First-principles data

MgZr3N (Pmmm)
functional: PBEsol
N(E) within ~0.2 eV of EF: 0.580 states/eV per atom
isotropic shear modulus μ (Hill approximation): 38.53 GPa
aggregate Young's modulus Y (VRH): 102.5 GPa
ħω_p (directional average): 3.417 eV
directionally averaged resistivity–mean free path product: 17.88 10⁻¹⁶ Ω m²
isotropic Poisson ratio (VRH): 0.330

DyTi2Co2 (No. 139), uniaxial strain ∥ [100]: -1.5%
functional: PBEsol+U+SOC
N(E) within ~0.2 eV of EF: 0.853 states/eV per atom
maximum spin magnetic moment on a single atom: 4.938 μB
largest orbital moment magnitude on any atom: 2.836 μB

TiRh3 (No. 221), uniaxial strain ∥ [001]: -1.5%
functional: optB88-vdW
N(E) within ~0.2 eV of EF: 0.946 states/eV per atom
Fermi velocity averaged over the Fermi surface: 3.995 10⁵ m/s
E(ε) − E(0): 2.504 meV per atom
σ (uniaxial, tension positive): -3.714 GPa

TmBi2O4I (P4/mmm)
functional: PBEsol
N(E) within ~0.2 eV of EF: 0.823 states/eV per atom
spin polarisation in the vicinity of the Fermi level: -99.96 %
maximum spin magnetic moment on a single atom: 1.816 μB

BaLaZn3In (P3m1)
functional: PBEsol
N(E) within ~0.2 eV of EF: 0.799 states/eV per atom

Ta3Mo2 (No. 139)
functional: HLE17
N(E) within ~0.2 eV of EF: 0.784 states/eV per atom

RuRh2Al3 (No. 123), at the lattice parameters of RuCo2Al3
functional: r²SCAN
N(E) within ~0.2 eV of EF: 0.225 states/eV per atom
ħω_p (directional average): 5.357 eV
unscreened plasma energy in the basal plane: 5.521 eV
free-carrier plasma energy in the c direction: 5.012 eV
directionally averaged resistivity–mean free path product: 14.41 10⁻¹⁶ Ω m²
ρλ figure of merit for basal-plane transport: 12.97 10⁻¹⁶ Ω m²

Sr2Cu2NiO2Se2 (No. 139)
functional: PBEsol+SOC
N(E) within ~0.2 eV of EF: 0.498 states/eV per atom
maximum spin magnetic moment on a single atom: 0.492 μB
largest orbital moment magnitude on any atom: 0.093 μB
measured: ordered moment 1.31 μB (for Ni, 5 K, powder neutron diffraction)

Hf5Cd (No. 123)
functional: HSE06
N(E) within ~0.2 eV of EF: 0.801 states/eV per atom
isotropic shear modulus μ (Hill approximation): 62.17 GPa
aggregate Young's modulus Y (VRH): 155.0 GPa
elastic stiffness c11: 197.8 GPa
elastic stiffness c12: 29.81 GPa
elastic stiffness c13: 80.44 GPa

MoTaSnSe6 (No. 156)
functional: optB88-vdW
N(E) within ~0.2 eV of EF: 0.468 states/eV per atom

Zr2Mo2C3Si (No. 44)
functional: PBEsol
N(E) within ~0.2 eV of EF: 0.521 states/eV per atom

CaZnSn (F-43m)
functional: HSE06
N(E) within ~0.2 eV of EF: 0.090 states/eV per atom
isotropic shear modulus μ (Hill approximation): 32.62 GPa
aggregate Young's modulus Y (VRH): 79.50 GPa
elastic stiffness c11: 94.70 GPa
elastic stiffness c12: 23.30 GPa
elastic stiffness c44: 30.71 GPa

PbCdSn2Sb4 (I-4), +0.8% biaxial strain in the (001) plane
functional: rev-vdW-DF2
N(E) within ~0.2 eV of EF: 0.399 states/eV per atom

In3PTe2 (No. 139)
functional: WC
N(E) within ~0.2 eV of EF: 0.271 states/eV per atom

V2MoRu (P4/mmm)
functional: LDA
N(E) within ~0.2 eV of EF: 0.507 states/eV per atom
Fermi velocity averaged over the Fermi surface: 4.683 10⁵ m/s

Sc2N (No. 141)
functional: BEEF-vdW
N(E) within ~0.2 eV of EF: 1.004 states/eV per atom

Au2In2PdSb (No. 160)
functional: r²SCAN
N(E) within ~0.2 eV of EF: 0.397 states/eV per atom

TaWGeSi3 (No. 99)
functional: PBEsol
N(E) within ~0.2 eV of EF: 0.230 states/eV per atom
isotropic shear modulus μ (Hill approximation): 167.3 GPa
aggregate Young's modulus Y (VRH): 393.3 GPa
elastic stiffness c11: 340.1 GPa
elastic stiffness c12: 142.1 GPa
elastic stiffness c13: 100.3 GPa

Mo2RuRh3Si2 (No. 107), uniaxial strain ∥ [110]: -0.8%
functional: vdW-DF2
N(E) within ~0.2 eV of EF: 0.484 states/eV per atom

TiGeSi (No. 43)
functional: PBEsol+SOC
N(E) within ~0.2 eV of EF: 0.369 states/eV per atom

Au4Al3 (I4/mmm)
functional: r2SCAN+SOC
N(E) within ~0.2 eV of EF: 0.141 states/eV per atom

HfZrNi4B4 (No. 65), shear strain of +3.6% between the [001] and [010] directions
functional: r²SCAN
N(E) within ~0.2 eV of EF: 0.511 states/eV per atom
E(ε) − E(0): 7.110 meV per atom
shear stress τ: 6.311 GPa

SrCd2Al3 (No. 191)
functional: r²SCAN
N(E) within ~0.2 eV of EF: 0.404 states/eV per atom
ħω_p (directional average): 6.348 eV
unscreened plasma energy in the basal plane: 6.233 eV
free-carrier plasma energy in the c direction: 6.571 eV
directionally averaged resistivity–mean free path product: 11.77 10⁻¹⁶ Ω m²
ρλ figure of merit for basal-plane transport: 11.84 10⁻¹⁶ Ω m²

ZrNiCuAl (No. 186)
functional: HSE06
N(E) within ~0.2 eV of EF: 0.467 states/eV per atom